compound, symmetry, system, functional, remark, result, experiment
Mn₂LaBaO₆, "P4/mmm, tetragonal", -, PBE+U, -, net magnetic moment μ 0.70 μ_B/atom, "saturation moment per atom = 0.6 μB (A-site ordered perovskite, tetragonal, in 5 T field, magnetization)"
Sn₃ZrS₈, "C2/m, monoclinic", +0.5% uniaxial strain along [010], PBE+D3(BJ), -, unit-cell parameter a 23.84 Å; b-axis lattice constant 3.673 Å; c 6.362 Å; theoretical density 4.331 g/cc; average distance from each atom to its closest neighbor 2.573 Å; distance from sulfur to the closest atom in its first coordination shell 2.560 Å, -
palladium disulfide (PdS₂), "Pbca, orthorhombic", "+1.6% biaxial strain in the (010) plane, other dimensions held", PBE+D3(BJ), -, density of states N(E) averaged over approximately EF ± 0.4 eV 0.191 states/eV per atom; energy difference ΔE with respect to the unstrained lattice 4.102 meV per atom; mean in-plane normal stress in the tension-positive convention 2.303 GPa, -
Sn2Si6C5Ge3, P3m1, +4.5% shear strain between [1-100] and [0001], LDA, -, density of states N(E) averaged over approximately EF ± 0.4 eV 0.171 states/eV per atom, -
LuTaO4, P-4m2, -, PBE0, -, calculated minimum vertical band gap 5.226 eV, -
Li2AgAl, F-43m, -, PET-OMAD-S (machine-learned potential), -, volume 15.1 Å^3/atom, volume = 16.00 Å³/atom (diffraction)
Ga₃B₃N₅As, "Cm, monoclinic", +2.4% uniaxial strain along [100], PBEsol, doubtful, directionally averaged hole effective mass (harmonic mean) 0.391 m_e, -
BaMnSb2, I4/mmm, -, r2SCAN+rVV10, not the ground state, density of states N(E) averaged over approximately EF ± 0.2 eV 0.496 states/eV per atom; spin polarisation in the vicinity of the Fermi level -40.98 %; largest atomic spin magnetic moment 4.228 μB, "ordered moment = 3.95 μB (for Mn, at 4 K, by neutron diffraction, on a single crystal)"
Fe₃Ge, "Pm3̄m, cubic", -, PBEsol, -, net magnetic moment μ 1.57 μ_B/atom, "saturation moment per atom = 1.65 μB (cubic L1_2 (ε1), 0 K)"
I, Fmmm, at 2 GPa, PBE+D3(BJ), -, theoretical density 5.761 g/cc; average distance from each atom to its closest neighbor 3.150 Å; average nearest-neighbor distance at the 5-coordinate I site 3.313 Å, "I (orthorhombic, Cmce) at ambient pressure: density = 4.95 g/cm³ (293 K, X-ray diffraction)"
BiSb₃Te₆, -, sheet, optB88-vdW, -, formation enthalpy -0.08 eV per atom, -
ZrCoSi4, Amm2, -, PBEsol, -, volume 13.9 Å^3/atom, -
InZnScO₄, "R3m, rhombohedral", +1% biaxial strain in the (0001) plane, rev-vdW-DF2, -, calculated minimum vertical band gap 1.650 eV, -
Al₂CdSe₂Te₂, "C2, monoclinic", -, SevenNet-0 (machine-learned potential), -, volume 29.7 Å^3/atom, -
ordered In₀.₅Ga₀.₅N, "R3m, rhombohedral", +1.5% biaxial strain in the (0001) plane, PET-OMat-S (machine-learned potential), -, energy difference ΔE with respect to the unstrained lattice 5.466 meV per atom; mean in-plane normal stress in the tension-positive convention 4.131 GPa, -
NbHf₂CN₂, "I4mm, tetragonal", -, PBEsol, -, formation enthalpy -1.46 eV per atom, -
epsilon-indium monoselenide, "P6̄m2, hexagonal", -2% biaxial strain in the (0001) plane, PBE+D3(BJ), -, unit-cell parameter a 3.944 Å; c 16.80 Å; theoretical density 5.688 g/cc; average distance from each atom to its closest neighbor 2.637 Å; distance from selenium to the closest atom in its first coordination shell 2.637 Å; maximum first-shell bond length around selenium 2.638 Å, "unstrained InSe (P-6m2): a = 4.005, c = 16.64 Å (X-ray diffraction); unstrained InSe (phase not stated): density = 5.55 g/cm³"
CdO, -, sheet, PBE, -, WF 4.60 eV, -
LiCuH2, R-3m, started as C2/m, LDA, -, CBM effective mass 0.15 m_e, -
Cd₃S₂Se, "P3m1, trigonal", "+1.5% biaxial strain in the (0001) plane, other dimensions held", PBE, -, directionally averaged hole effective mass (harmonic mean) 0.307 m_e; mean in-plane normal stress in the tension-positive convention 1.638 GPa, -
WReS2Se2, Pm, "+4.5% biaxial strain in the (001) plane, other dimensions held", PBE+D3(BJ), -, average distance from each atom to its closest neighbor 2.449 Å; distance from sulfur to the closest atom in its first coordination shell 2.371 Å; maximum first-shell bond length around sulfur 2.450 Å, -
h-magnesium oxide, "P6₃/mmc, hexagonal", at 8 GPa, GW (G0W0 from PBE), -, calculated minimum vertical band gap 6.144 eV, "MgO (Fm-3m) at ambient pressure: band gap = 7.67 eV (ground-state structure, not zinc-blende; at Γ)"
AsAlN₂, "P3m1, trigonal", -, PET-OMat-S (machine-learned potential), -, formation enthalpy -0.25 eV per atom, -
Nb2TaN3, C2/m, -, PBEsol, -, volume 10.5 Å^3/atom, -